Computed values

fcc palladium, -0.75% (111) biaxial strain / GFN1-xTB (tight binding) / average volume per atom: 15.8 Å³/atom; vs experiment: unstrained Pd (Fm-3m): volume 14.75 Å³/atom (diffraction)
AlGa2P3Ge3S3 (P31m) / HSE06+D3(BJ) / average volume per atom: 20.9 Å³/atom
V3ScO4Br4 (Fmm2, orthorhombic) / r2SCAN+D3(BJ) / average volume per atom: 18.5 Å³/atom
GaPtSi (P4/nmm, tetragonal) / DFT-r2SCAN / average volume per atom: 16.6 Å³/atom
Pt3HfSc2 (Immm, orthorhombic) / DFT-PBEsol / average volume per atom: 18.2 Å³/atom
GaAsO3 (R3m, rhombohedral) / DFT-r2SCAN / average volume per atom: 12.5 Å³/atom
AlGa4ScAs6 (P3m1, trigonal) / OFR2 / average volume per atom: 23.4 Å³/atom
GaInBa6O10 (I-42m, tetragonal), +1.5% (001) biaxial strain / CHGNet 0.3.0 (machine-learned potential) / average volume per atom: 18.9 Å³/atom
GaTlLi2Te4 (I-4, tetragonal) / r2SCAN+D3(BJ) / average volume per atom: 31.4 Å³/atom
Ge2C3 (R3m, rhombohedral) / HSEsol / average volume per atom: 10.5 Å³/atom
Sn2Ti5Zr (I4/mmm, tetragonal) / SevenNet-l3i5 (machine-learned potential) / average volume per atom: 18.9 Å³/atom
TaNi (P4/nmm), -0.75% biaxial strain in the (001) plane / EAM (force field) / average volume per atom: 14.1 Å³/atom
Ag3CuCs4Po4 (I-42m, tetragonal) / r2SCAN+D3(BJ)-ATM / average volume per atom: 36.6 Å³/atom
ZrHf3Se6Te2 (P2/m, monoclinic) / rVV10 / average volume per atom: 27.4 Å³/atom
La2Mn2O3S2 (I4/mmm) / DFT-r2SCAN / average volume per atom: 16.9 Å³/atom
PtPdW (Cmcm, orthorhombic), +3.6% (100) biaxial strain / DFT (LDA) / average volume per atom: 15.3 Å³/atom
NbMo3V8 (P-4m2) / DFT-PBEsol / average volume per atom: 14.1 Å³/atom
Ca2InSbO6 (C2/m), +1.6% biaxial strain in the (100) plane / DFT-PBEsol / average volume per atom: 12.9 Å³/atom
Zn2Hg2SSe2Te (Pmm2) / DFT-HSE06 / average volume per atom: 26.6 Å³/atom
Ag5W (R32, rhombohedral) / SOGGA / average volume per atom: 16.1 Å³/atom
Rh3V (R-3m, rhombohedral) / optPBE-vdW / average volume per atom: 13.8 Å³/atom; vs experiment: Rh3V (Pm-3m): volume 13.66 Å³/atom (diffraction)
In2Ca3O6 (I4/mmm, tetragonal) / DFT-PBEsol / average volume per atom: 14.4 Å³/atom
VSe2 (R-3m) / r2SCAN+D3(BJ)-ATM / average volume per atom: 21.0 Å³/atom
CoLa3Sb (Pm-3m, cubic) / optB88-vdW / average volume per atom: 29.4 Å³/atom
AlMgBa (I4/mmm, tetragonal) / DFT-HSE06 / average volume per atom: 32.1 Å³/atom
Al2GaInP4 (P-4m2, tetragonal) / DFT-PBEsol / average volume per atom: 21.5 Å³/atom
rutile hafnium oxide, -2% (001) biaxial strain / DFT-PBEsol / average volume per atom: 12.0 Å³/atom; vs experiment: unstrained HfO2 (P21/c): volume 11.53 Å³/atom (diffraction)
YAu (Cmcm) / rMS-RPBEl / average volume per atom: 23.9 Å³/atom; vs experiment: YAu (Pm-3m): volume 22.54 Å³/atom (diffraction)
CaCd3F4Cl4 (Pm) / SevenNet-0+D3(BJ) (machine-learned potential) / average volume per atom: 19.9 Å³/atom
InPtCa2N (P4/mmm, tetragonal) / PET-OMat-S (machine-learned potential) / average volume per atom: 20.9 Å³/atom
NbSi4GeC4 (Cm, monoclinic) / PET-OMat-S (machine-learned potential) / average volume per atom: 12.9 Å³/atom
AlBi3S6 (R3m, rhombohedral) / rVV10 / average volume per atom: 24.8 Å³/atom